We ran DFT-HSE06 on rock-salt calcium selenide (biaxially strained by -1.2% in the (001) plane) and found that its calculated band gap is 2.95 eV. Measurements on unstrained CaSe (NaCl type, Fm-3m) find a band gap of 3.85 eV (single crystal, 2 K, indirect, X conduction band to Γ valence band).
We ran PBEsol+D3(BJ) on Li3Sb (Fm-3m) (-0.8% biaxial strain in the (001) plane) and found that its calculated band gap is 0.68 eV. Measurements on unstrained Li3Sb (β, Fm-3m) find a band gap of 1.25 eV.
We ran DFT-r2SCAN on zinc-blende beryllium sulfide and found that its calculated band gap is 3.60 eV. In the lab, BeS (F-43m) shows a band gap of 5.5 eV.
When MgHgS2 (P-4m2) is calculated with DFT-r2SCAN, the calculated band gap is 1.63 eV.
We ran DFT-r2SCAN on B2 RuGa (Pm-3m) (on the lattice of RuAl) and found that its calculated band gap is 0.00 eV.
When LiLuO2 (I41/amd) is calculated with WC, the calculated band gap is 3.91 eV.
When Sc2Al5Rh (I4/mmm) is calculated with DFT-PBEsol, the calculated band gap is 0.00 eV.
When vacancy-ordered double perovskite cesium hexachlorostannate (biaxially strained by -1% in the (001) plane) is calculated with GLLB-SC, the calculated band gap is 4.98 eV. Measurements on unstrained Cs2SnCl6 (cubic vacancy-ordered perovskite, Fm-3m) find an optical gap of 4.4 eV (powder, optical absorption).
We ran DFT-PBE on antifluorite lithium sulfide ([110], [001] shear strain component = +1.5%) and found that its calculated band gap is 3.36 eV.
We ran HSE06@PBE on GaAlN2 (P4/mmm) (at 20 GPa) and found that its calculated band gap is 2.93 eV.
We ran GW (G0W0@PBE) on ScAlN2 (P3m1) and found that its calculated band gap is 4.27 eV.
We ran DFT-PBEsol on CsKF2 (P4/mmm) and found that its calculated band gap is 5.01 eV.
We ran DFT-HSE06 on PdAsSe (P213) (using the NiAsSe cell parameters) and found that its calculated band gap is 0.00 eV.
We ran DFT (LDA) on Ca2N (R-3m) (at 1 GPa) and found that its calculated band gap is 0.00 eV.
We ran HSE06@PBE on fluorite cadmium fluoride (Fm-3m) (biaxially strained by +1.6% in the (001) plane) and found that its calculated band gap is 5.01 eV. Experiment gives unstrained CdF2 (cubic fluorite, Fm-3m) a band gap of 8.0 eV.
We ran PW91 on InAlN2 (R-3m) and found that its calculated band gap is 1.71 eV. Experimentally, Al0.5In0.5N (alloy, wurtzite, P63mc) has an optical gap of 2.56 eV (film, sputtered on sapphire, degenerate n-type 10^20-10^21 cm-3, Burstein-Moss shifted).
We ran DFT-HSE06 on InAl2NAs2 (I-4m2) ((001) in-plane biaxial strain of +2%, no out-of-plane cell relaxation) and found that its calculated band gap is 0.39 eV.
When TaW3 (Pm-3m) is calculated with TPSS, the calculated band gap is 0.00 eV.
We ran GW (G0W0@PBE) on cubic boron arsenide (F-43m) (biaxially strained by -0.8% in the (111) plane) and found that its calculated band gap is 1.72 eV. Experiment gives unstrained BAs (cubic (zinc blende), F-43m) a band gap of 1.82 eV (single crystal, 300 K, UV-visible absorption).
We ran HSE06@PBE on zinc-blende boron phosphide (+2% strain along [111], no Poisson relaxation) and found that its calculated band gap is 1.92 eV. When unstrained BP (F-43m) is measured, the band gap is 2.0 eV (300 K).
When zinc-blende AlP (F-43m) (+1% uniaxial strain along [111]) is calculated with GW (G0W0@PBE), the calculated band gap is 2.31 eV. In the lab, unstrained AlP (F-43m) shows a band gap of 2.45 eV (300 K).
We ran HSE06@PBE on perovskite KZnF3 (Pm-3m) and found that its calculated band gap is 6.32 eV.
When sodium telluride (Fm-3m) (uniaxial strain ∥ [110]: -0.8%) is calculated with rev-vdW-DF2, the calculated band gap is 2.02 eV.
When rock-salt lithium iodide (uniaxial strain ∥ [001]: +1%) is calculated with PBE+SOC, the calculated band gap is 3.86 eV. Experimentally, unstrained LiI (rock salt, Fm-3m) has a band gap of 6.1 eV (mostly low-temperature values).
We ran MS2 on Zn3CdSe4 (P-43m) and found that its calculated band gap is 1.44 eV. Experiment gives Zn3CdSe4 (alloy, F-43m) a band gap of 2.46 eV (film, 15 K, photoluminescence).
We ran DFT (LDA) on Sc3AlN4 (R-3m) (remark: doubtful: the gap is so narrow that the bands may be crossed or inverted) and found that its calculated band gap is 0.12 eV.
We ran TPSS on magnesium silicide (Fm-3m) ((110) in-plane biaxial strain of +1%, no out-of-plane cell relaxation) (remark: doubtful: the gap is so narrow that the bands may be crossed or inverted) and found that its calculated band gap is 0.09 eV. When unstrained Mg2Si (antifluorite, Fm-3m) is measured, the band gap is 0.77 eV (0 K).
We ran DFT (LDA) on silicon and found that its calculated band gap is 0.52 eV. In the lab, it shows a band gap of 1.12 eV (adamantine, 300 K).
When zinc-blende ZnS (F-43m) (uniaxial strain ∥ [111]: -1.5%) is calculated with HSE06@PBE, the calculated band gap is 3.37 eV. In the lab, unstrained ZnS (zinc blende, F-43m) shows a band gap of 3.7 eV.
When CuBr (Fm-3m) is calculated with HSEsol, the calculated band gap is 1.82 eV. Experimentally, CuBr (zinc blende, F-43m) has a band gap of 2.91 eV (300 K).
When antifluorite potassium selenide is calculated with WC, the calculated band gap is 2.15 eV.
When Al2Cu (P-3m1) is calculated with SCAN, the calculated band gap is 0.00 eV. In experiments on Al2Cu (Al2Cu type, I4/mcm), the band gap is 0 eV (a metal, no gap).